Computed values

double perovskite MoFeCa2O6 by DFT-PBE => volume 11.7 Å³/atom; vs expt.: volume = 11.52 Å³/atom (diffraction)
GdGa2 (P42/mmc) by DFT (r2SCAN) => volume 21.3 Å³/atom; vs expt.: GdGa2 (P6/mmm): volume = 21.30 Å³/atom (diffraction)
IrMnP (Pnma, No. 62) by DFT-PBE => volume 13.5 Å³/atom
Sc2ZrSi2 (Pmc21), no spin by DFT (r2SCAN) => volume 19.0 Å³/atom
Li2SiF6 (R3) by DFT (r2SCAN) => volume 9.9 Å³/atom
vanadium monoantimonide (Pnma, No. 62) by DFT-PBEsol => volume 18.2 Å³/atom
NaBe(SO4)(OH) (P21/c) by r²SCAN+rVV10 => volume 11.1 Å³/atom
cesium trichlorochromate(II) (Pm-3m, No. 221) by DFT-PBE => volume 26.2 Å³/atom; vs expt.: CsCrCl3 (P63mc): volume = 28.38 Å³/atom (diffraction)
Cr3RbO8 (C2/m, No. 12) by DFT (r2SCAN) => volume 15.6 Å³/atom
VSbO5 (C2/c, No. 15) by DFT (r2SCAN) => volume 14.4 Å³/atom
ScLa5Sb3 (I4/mmm, No. 139) by DFT (r2SCAN) => volume 31.6 Å³/atom
Os3WLaB4 (Pc, No. 7) by DFT-PBE => volume 13.3 Å³/atom
InCuBaF7 (C2/c, No. 15) by DFT (r2SCAN) => volume 14.2 Å³/atom
ordered Rb0.25Li0.75Br (I-42m, No. 121) by DFT (r2SCAN) => volume 28.3 Å³/atom
ScCo2TmO6 (Pmn21, No. 31) by DFT-PBE => volume 9.8 Å³/atom
Ba2Sr2Cu3FeO8 (P-4m2) by DFT (r2SCAN) => volume 14.7 Å³/atom
YAlH3F9 (R3) by DFT (r2SCAN) => volume 11.9 Å³/atom
La3SbTe3 (C2, No. 5) by DFT (r2SCAN) => volume 32.8 Å³/atom
AcKCs2I6 (P21/c, No. 14) by r²SCAN+rVV10 => volume 50.4 Å³/atom
CdInAlTe4 (P3m1) by hybrid DFT (HSE06) => volume 34.9 Å³/atom
Hg4AgO4F (C2/c, No. 15) by r²SCAN+rVV10 => volume 14.8 Å³/atom
PdTi6Sb (Pm-3, No. 200) by DFT (r2SCAN) => volume 16.8 Å³/atom
Sm(OH)F2·H2O (Cm) by vdW-DF-cx => volume 10.8 Å³/atom
VTiBN (Cmcm, No. 63) by DFT (r2SCAN) => volume 9.3 Å³/atom